- ScNi2 in Fd-3m, -2% uniaxial strain along [001]: r²SCAN volume 13.3 Å³ per atom [experimental value: unstrained ScNi2 (Fd-3m): volume 13.72 Å³/atom (diffraction)]
- URuSn<sub>5</sub> in P4/mmm: MACE-MPA-0 (machine-learned potential) bulk modulus 88 GPa
- PoBiBr in P3m1, +3% uniaxial strain along [11-20]: rev-vdW-DF2 onset of strong absorption (10 per μm) 1.524 eV, reflectance at 589 nm 48.97 %, refractive index at 589 nm 4.938, extinction coefficient at 589 nm 1.857, refractive index at 193 nm 0.747, extinction coefficient at 193 nm 0.822
- Pt2NiAgAl6 in P3m1: optB88-vdW density of states within about 0.2 eV of the Fermi level 0.197 states/eV per atom
- Rb<sub>2</sub>TlAs in Amm2: WC energy of formation -0.27 eV per atom
- Zr4GaSi in I422: PBEsol (remark: without LO-TO splitting) top optical phonon 315 cm⁻¹
- CoGe<sub>2</sub> in P4<sub>2</sub>/mnm, +3% biaxial strain in the (001) plane: AM05 density of states within about 0.2 eV of the Fermi level 0.646 states/eV per atom, energy relative to the unstrained cell 17.78 meV/atom, mean in-plane stress, positive in tension 5.541 GPa
- ordered Sn<sub>0.5</sub>Ge<sub>0.5</sub>S in R-3m: WC (remark: doubtful: it includes the strain energy of another functional's geometry) energy of formation -0.36 eV per atom
- PbTe in P6<sub>3</sub>mc, on the lattice of HgTe: r²SCAN mean electron mass 0.44 electron masses [experimental value: unstrained PbTe (halite, Fm-3m): electron mass 0.21 m_e (density-of-states)]
- V<sub>3</sub>Mo<sub>2</sub> in R-3m, -1.5% uniaxial strain along [11-20]: r²SCAN lattice constant a 4.248 Å, lattice constant c 13.70 Å, density 8.106 g/cm³, mean distance to the nearest neighbour 2.577 Å, shortest distance from V to its first shell of neighbours 2.571 Å, longest distance from V to its first shell of neighbours 3.063 Å
- Ta3MoCo2Cu2 in P4mm: r²SCAN density 12.80 g/cm³, mean distance to the nearest neighbour 2.582 Å, lattice constant a 4.486 Å, lattice constant c 5.696 Å, mean distance from the Ta site to its 14 nearest neighbours 2.872 Å
- SrCrF<sub>4</sub> in I4/mcm, spins ferromagnetic: HSE06 energy of formation -3.48 eV per atom